Simulation summary

crystal, symmetry, system, method, remark, result, measured
CaMgSi(010), Pnma, 11.0 Å thick film, HSE06, -, calculated minimum direct band gap 0.625 eV, bulk CaMgSi (Pnma): band gap 0.26 eV (photoemission)
SrCaSn₂O₆, Fm3̄m, -, HSE06@PBE, -, calculated band gap Eg 2.86 eV, -
PbCdSe₂, Pmn2₁, -, PET-OMat-S (machine-learned potential), -, ΔEf -0.49 eV per atom, -
Sr2MgWO6, I4/m, "(100) surface, 11.1 Å film", LDA, -, calculated band gap Eg 1.71 eV, "bulk Sr2MgWO6 (I4/m): optical gap 3.6 eV (onset of absorption, approximate)"
Ge, C2/m, -, PW91, -, calculated band gap Eg 0.00 eV, -
ZrPbSiO6, P2, -, PBE, -, volume per atom 21.7 Å³ per atom, -
AgTlTe(010), Pnma, 7.4 Å thick film, HSE06@PBE, -, calculated minimum direct band gap 1.655 eV, -
In2Ga2P3As, R3m, "Ge substituting for P (site 1 of 3), 8.33% Ge", PBE, doubtful, net magnetic moment of the simulation cell (spin only) 0.235 μ_B; maximum spin magnetic moment on a single atom 0.017 μ_B, -
Ge₃Si₃N₈, P6̄, "neutral interstitial lithium atom (Liᵢ), 28-atom simulation cell, with respect to the elemental phases", r²SCAN, doubtful: it includes the strain energy of another functional's geometry, ΔEf 1.64 eV, -
CrPS4, C2/m, -, LDA, doubtful: it includes the strain energy of another functional's geometry, ΔEf -0.53 eV per atom, -
TaVN₂, P6̄m2, -, PBEsol, -, ΔEf -1.33 eV per atom, -
In₃AlGa₂P₃As₃(101̄0), P31m, 6.2 Å thick film, PBE, -, conduction band minimum below the vacuum level 4.40 eV, -
Bi₂SSe₂, R3̄m, "2D sheet, layer count 2", LDA, -, conduction band minimum below the vacuum level 5.40 eV, -
MgSiO3, -, "(100) film, about 12 Å thick (on the ordered crystal's own axes), with S for the outermost O", PBEsol, -, conduction band minimum below the vacuum level 3.43 eV, -
LuYTa₂O₈, C2, "substitutional nitrogen impurity at the oxygen site (N_{O}) (site 1 of 4), 6.25% N-doped", PBEsol, -, net magnetic moment of the simulation cell (spin only) 1 μ_B; maximum spin magnetic moment on a single atom 0.491 μ_B, -
β-Ge₃N₄, -, -, r²SCAN, doubtful: it includes the strain energy of another functional's geometry, ΔEf -0.17 eV per atom, Ge3N4 (phase not stated): formation enthalpy -15.1 kcal/mol (298 K)